{"formula": "cubic silver(I) oxide", "case": "under 2 GPa", "xc": "r2SCAN meta-GGA", "lowest optical phonon frequency at Γ (imaginary shown as negative) [cm⁻¹]": 44.98}
{"formula": "Y₂CH₂", "sg": "I4̄m2, no. 119", "xc": "GGA-PBEsol", "lowest optical phonon frequency at Γ (imaginary shown as negative) [cm⁻¹]": 105.4}
{"formula": "Ge₃Si₇", "sg": "Cm, no. 8", "case": "uniaxial strain ε = -0.8% along [010]", "xc": "GFN1-xTB (tight binding)", "mean atomic volume [Å3/atom]": 22.6}
{"formula": "magnesium metastannate", "sg": "R3m, no. 160", "case": "biaxial ε∥ = +1%, (0001) plane", "xc": "MS2", "remark": "doubtful: the gap is so narrow that the bands may be crossed or inverted", "calculated smallest direct gap [eV]": 0.439}
{"formula": "ZnHgSTe", "sg": "Pmm2, no. 25", "xc": "PET-OMat-S+D3(BJ) (machine-learned potential)", "mean atomic volume [Å3/atom]": 26.8}
{"formula": "Bi₃SbSe₃Te₃", "sg": "R3m, no. 160", "xc": "PBE+D3(BJ)", "cell length a [angstrom]": 4.236, "c lattice constant [angstrom]": 58.35, "crystal density [g/cm³]": 7.517, "average nearest-neighbor distance [angstrom]": 2.983, "shortest Bi–X distance (X in the first shell) [angstrom]": 2.893, "maximum first-shell Bi–neighbour separation r_max [angstrom]": 3.200}
{"formula": "CaZnCd₂F₈", "sg": "Immm, no. 71", "xc": "GGA-PBEsol", "mean atomic volume [Å3/atom]": 14.5}
{"formula": "RhCo", "sg": "Cmmm, no. 65", "xc": "DFT-LDA", "mean atomic volume [Å3/atom]": 12.2}
{"formula": "H3Cu2O3Br", "sg": "R-3m", "xc": "SevenNet-l3i5 (machine-learned potential)", "remark": "without LO-TO splitting", "highest optical phonon frequency at Γ [cm⁻¹]": 3301}
{"formula": "Pd2NiSi6", "sg": "Immm", "xc": "DFT-LDA", "E_form [eV per atom]": -0.34}
{"formula": "WMoO₆", "sg": "P6/mmm, no. 191", "xc": "PBE0@PBE", "calculated smallest direct gap [eV]": 2.475}
{"formula": "tungsten phosphide", "sg": "I4₁md, no. 109", "case": "at the lattice parameters of TaP", "xc": "RPBE", "average DOS within approximately ±0.2 eV of the Fermi level [states/eV per atom]": 0.591, "avg. Fermi velocity vF [10⁵ m/s]": 4.384}
{"formula": "Pb₆S₃Se₂Te", "sg": "P2/m, no. 10", "case": "uniaxial strain ε = -2% along [100]", "xc": "GGA-PBEsol", "mean atomic volume [Å3/atom]": 27.7}
{"formula": "LuScO₂Br₂", "sg": "P4mm, no. 99", "case": "biaxial ε∥ = -1.2%, (001) plane", "xc": "SevenNet-l3i5+D3(BJ) (machine-learned potential)", "remark": "without LO-TO splitting", "highest optical phonon frequency at Γ [cm⁻¹]": 580}
{"formula": "Ru₂Co₂PtAl₅", "sg": "P4mm, no. 99", "case": "uniaxial strain ε = +2.4% along [001]", "xc": "GGA-PBE", "average DOS within approximately ±0.2 eV of the Fermi level [states/eV per atom]": 0.413, "spin polarization around the Fermi energy [%]": 7.18, "maximum site-projected spin moment [μ_B]": 0.363, "E(ε) − E(0) [meV/atom]": 5.213, "σ (uniaxial, tension positive) [GPa]": 5.301}
{"formula": "cubic SrZrO3", "sg": "Pm-3m", "xc": "TPSS", "average electron effective mass [m₀]": 0.50}
{"formula": "calcite-type gallium borate", "xc": "MACE-MPA-0 (machine-learned potential)", "C44 [GPa]": 73.67, "Poisson's ratio (Hill)": 0.273, "polycrystalline longitudinal sound velocity [km s⁻¹]": 8.150, "speed of sound (shear waves, polycrystal) [km s⁻¹]": 4.553, "Debye temperature (elastic) [K]": 726.3}
{"formula": "Al₄S₃Se₃", "sg": "P2/m, no. 10", "case": "+1.5% [100] uniaxial strain, lateral dimensions fixed", "xc": "HSE06@PBE", "calculated bandgap [eV]": 1.23}
{"formula": "BaSr₂Ru₃O₉", "sg": "P4/mmm, no. 123", "xc": "GGA-PBEsol", "mean atomic volume [Å3/atom]": 12.2}
{"formula": "Ta₃Mo₃N₄", "sg": "P4mm, no. 99", "case": "applied [001]–[110] shear of +2.25%", "xc": "revPBE", "average DOS within approximately ±0.2 eV of the Fermi level [states/eV per atom]": 0.308}
{"formula": "Sn₃Ge₂SiN₈", "sg": "Pm, no. 6", "case": "+1.5% [100] uniaxial strain, lateral dimensions fixed", "xc": "HSE06@PBE", "calculated bandgap [eV]": 1.91}
{"formula": "Ta2NbAsO10", "sg": "Pm", "xc": "GGA-PBE", "shortest Nb–X distance (X in the first shell) [angstrom]": 1.790, "maximum first-shell Nb–neighbour separation r_max [angstrom]": 2.251}
{"formula": "molybdenum disulphide", "case": "ultrathin sheet, at the lattice parameters of MoSe₂", "xc": "DFT-LDA", "IP [eV]": 5.74}
{"formula": "BaAg₂Se₂", "sg": "I4/mmm, no. 139", "xc": "DFT-LDA", "mean atomic volume [Å3/atom]": 23.4}
{"formula": "HfZr₂TiO₈", "sg": "I4̄, no. 82", "case": "uniaxial strain ε = +2% along [001]", "xc": "GGA-PBEsol", "mean strain normal to the load axis [%]": -0.318}
{"formula": "indium(III) phosphate", "sg": "Cmmm, no. 65", "xc": "GGA-PBE", "lowest optical phonon frequency at Γ (imaginary shown as negative) [cm⁻¹]": -158.9}
{"formula": "NbTiN₂", "sg": "P4/mmm, no. 123", "case": "biaxial ε∥ = +2%, (100) plane", "xc": "GGA-PBEsol", "calculated bandgap [eV]": 0.00}
{"formula": "Zr₂N₂O", "sg": "P1, no. 1", "case": "-4.5% [001] uniaxial strain, lateral dimensions fixed", "xc": "GGA-PBEsol", "average electron effective mass [m₀]": 0.82}
{"formula": "ferroelectric LiNbO3", "sg": "R3c", "case": "at 3 GPa", "xc": "GGA-PBEsol", "mean atomic volume [Å3/atom]": 10.3, "experiment": "LiNbO3 (R3c) at ambient pressure: volume = 10.62 Å³/atom (300 K, diffraction)"}
{"formula": "InGa₃As₃Sb", "sg": "Amm2, no. 38", "xc": "GGA-PBEsol", "mean atomic volume [Å3/atom]": 25.6}
{"formula": "rhodium monotelluride", "sg": "F4̄3m, no. 216", "xc": "GGA-PBE", "average DOS within approximately ±0.2 eV of the Fermi level [states/eV per atom]": 0.966, "avg. Fermi velocity vF [10⁵ m/s]": 6.050, "structural energy difference relative to the P63/mmc form [meV/atom]": 259.4}
{"formula": "hafnium germanate", "sg": "Pmn2₁, no. 31", "case": "biaxial ε∥ = +1.6%, (001) plane", "xc": "GGA-PBE", "remark": "doubtful: it includes the strain energy of another functional's geometry", "E(ε) − E(0) [meV/atom]": -2.318}